DFT results

Task: estimate the r2SCAN result for rhombohedral rhodium trifluoride (RhF₃) in R3̄c, no. 167.
Answer: volume 12 Å³/atom
In experiments on it, the volume is 11.64 Å³/atom (diffraction).

Task: estimate the r2SCAN result for tetragonal BaAg₂Ge₂ in I4/mmm, no. 139.
Answer: volume 23 Å³/atom
In experiments on BaAg2Ge2 (I4/mmm), the volume is 22.42 Å³/atom (diffraction).

Task: estimate the r2SCAN result for hexagonal NdTa₃S₆ in P6₃22, no. 182.
Answer: volume 21 Å³/atom

Task: estimate the r2SCAN+U result for orthorhombic copper(II) chromate (CuCrO₄) in Cmcm, no. 63.
Answer: volume 12 Å³/atom

Q: What does r2SCAN+rVV10 give for scheelite-type silver periodate?
A: The volume is 14 Å³/atom.
Measurements on it find a volume of 14.51 Å³/atom (diffraction).

Task: estimate the r2SCAN result for LaAgO2 in R-3m.
Answer: volume 19 Å³/atom

Q: What does r2SCAN give for Ca7Ag4Si4 in Imm2?
A: The volume is 25 Å³/atom.

Task: estimate the r2SCAN+rVV10 result for antiperovskite Sc3InB in Pm-3m.
Answer: volume 20 Å³/atom
In experiments on Sc3InB (Pm-3m), the volume is 18.96 Å³/atom (diffraction).

Task: estimate the r2SCAN+rVV10 result for hexagonal CsCu₂Si in P6₃/mmc, no. 194.
Answer: volume 24 Å³/atom

Q: What does r2SCAN give for tetragonal MgZrAs₂ in I4₁/amd, no. 141?
A: The volume is 21 Å³/atom.

Task: estimate the r2SCAN+rVV10 result for triclinic ordered W₀.₅Mo₀.₅O₃ in P1̄, no. 2.
Answer: volume 12 Å³/atom

Task: estimate the r2SCAN result for tetragonal Pd₁₁Tl₅ in P4/mmm, no. 123.
Answer: volume 17 Å³/atom

Task: estimate the BEEF-vdW result for rhombohedral Gd₃O₄Br in R3̄m, no. 166.
Answer: volume 18 Å³/atom

Task: estimate the r2SCAN+rVV10 result for rhombohedral RbBaH₃ in R3̄, no. 148.
Answer: volume 25 Å³/atom

Q: What does r2SCAN+rVV10 give for tetragonal LiLaSb₂ in P4/nmm, no. 129?
A: The volume is 27 Å³/atom.

Task: estimate the PBE result for Cu3Au-type Pd₃Pb.
Answer: volume 17 Å³/atom
Measurements on it find a volume of 16.16 Å³/atom (diffraction).

Task: estimate the r2SCAN result for beryl (Be₃Al₂Si₆O₁₈).
Answer: volume 12 Å³/atom
When Be3Al2Si6O18 (P6/mcc) is measured, the volume is 11.63 Å³/atom (diffraction).

Q: What does r2SCAN+U give for cubic Ba₂NiThO₆ in Fm3̄m, no. 225?
A: The volume is 14 Å³/atom.

Q: What does optB86b-vdW give for trigonal GaAlPSe in P3̄m1, no. 164?
A: The volume is 23 Å³/atom.

Q: What does r2SCAN give for rhombohedral Tb₂Al₃C₃H₂ in R3m, no. 160?
A: The volume is 12 Å³/atom.

Task: estimate the vdW-DF3-opt2 result for rhombohedral HfP₂S₆ in R3, no. 146.
Answer: volume 23 Å³/atom

Task: estimate the r2SCAN result for calcium ferrite-type NaScTiO₄.
Answer: volume 11 Å³/atom

Q: What does HSE06+D3 give for NbS2Cl2 in C2/m?
A: The volume is 21 Å³/atom.
Experiment gives it a volume of 21.75 Å³/atom (diffraction).

Q: What does LDA give for orthorhombic NaSrPd₄ in Cmmm, no. 65?
A: The volume is 19 Å³/atom.